Computed values

TiNiAl₂ (space group Cmcm, No. 63); r2SCAN+rVV10; volume: 14.2 Å³/atom
MgBr₂ (space group P6₃mc, No. 186), lattice fixed to that of MgCl₂; r2SCAN+D3(BJ); mean distance to the nearest neighbour: 2.573 Å; mean distance from the Br site to its 3 nearest neighbours: 2.573 Å
Sc₂CF₂ (space group R3̄m, No. 166), +0.75% (0001) biaxial strain; HSE06+D3; calculated smallest direct gap: 2.459 eV; energy relative to the unstrained cell: 1.270 meV/atom; mean in-plane stress, positive in tension: 2.323 GPa
Hf3ZnAl3Si2 (space group P-62m); r²SCAN; volume: 16.4 Å³/atom
tetragonal HfO₂, +1% [110] uniaxial strain; PET-OMat-S (machine-learned potential); volume: 11.3 Å³/atom; vs experiment: unstrained HfO2 (P21/c): volume 11.53 Å³/atom (diffraction)
MgAg₂SiS₄ (space group I4̄, No. 82); PBEsol+D3(BJ); calculated smallest direct gap: 1.880 eV
IrPt₂Al₂ (space group P3̄m1, No. 164); PBEsol; formation energy: -0.75 eV/atom
CGeSi₄ (space group P3m1, No. 156); HSE06; calculated band gap: 0.00 eV
ordered Sn₀.₂₅Ge₀.₅Si₀.₂₅S₂ (space group P4̄, No. 81); HSE06; calculated smallest direct gap: 3.485 eV
Ti₂TaBi (space group P4/mmm, No. 123); HSE06; elastic constant C13: 82.95 GPa; elastic constant C33: 258.7 GPa; elastic constant C44: 76.66 GPa; Poisson's ratio (Hill average): 0.270; longitudinal speed of sound in a polycrystal: 4.705 km/s; transverse speed of sound in a polycrystal: 2.640 km/s
PtTe (space group R3̄m, No. 166), +1.6% biaxial strain parallel to (0001), zero out-of-plane strain; HSE06+D3(BJ); lowest optical phonon at the zone centre (negative if imaginary): 93.02 cm⁻¹
Ba₂CaZn₃O₃S₃ (space group R3, No. 146), -3% (0001) biaxial strain; HSE06; calculated band gap: 3.91 eV